Computed values

Q: What does r2SCAN+U give for the (20-1) face of O6 Pb1 Ti2 (C2/m)?
A: The surface energy is 0.97 J/m2.

Q: What does r2SCAN+U give for KCrF3 (I4/mcm)?
A: The volume is 14.7 Å³/atom.
As measured, KCrF3 (I4/mcm) has a volume of 14.69 Å³/atom (diffraction).

Task: estimate the DFT (r2SCAN) result for Ca1 Pt2 Si1 (P6222).
Answer: formation energy -1.07 eV atom⁻¹

Q: What does hybrid DFT (HSE06) give for aluminum oxyfluoride (Pnma)?
A: The calculated smallest direct band-gap energy E_g,dir is 7.75 eV.

Q: What does r2SCAN+rVV10 give for Ca1 F6 Ir1 (R-3)?
A: The density is 5.11 g/cm³, the energy above the convex hull of competing phases is -49 meV per atom and the cohesive energy is 4.54 eV atom⁻¹.

Task: estimate the DFT (r2SCAN) result for niobium tin carbide MAX phase.
Answer: volume 15.9 Å³/atom

Q: What does DFT (r2SCAN) give for Ca1 In5 Ni1 (P4/mmm)?
A: The formation energy is -0.32 eV atom⁻¹.

Q: What does DFT (r2SCAN) give for the (01-12) face of Al1 Co2 (P-3m1)?
A: The WF is 4.86 eV.

Task: estimate the diffusion Monte Carlo on cohesion (with LDA's fixed nodes, against r2SCAN) result for Ca2 P2 Se6 (P21/c).
Answer: change in cohesive energy on going from DFT to diffusion QMC -0.04 eV atom⁻¹

Q: What does DFT (r2SCAN) give for N4 Y1 Zr3 (Pm-3m)?
A: The density is 6.90 g/cm³, the energy above the convex hull of competing phases is 51 meV per atom, the cohesive energy is 6.96 eV atom⁻¹ and the total DOS at the Fermi energy is 0.28 per eV per atom.

Q: What does DFT (r2SCAN) give for the (110) face of Al16 Fe7 Ti6 (Fm-3m)?
A: The surface energy is 1.85 J/m2.

Q: What does hybrid DFT (HSE06) give for Ba4 Ga2 O7 (P21/c)?
A: The calculated VBM–CBM gap is 5.16 eV.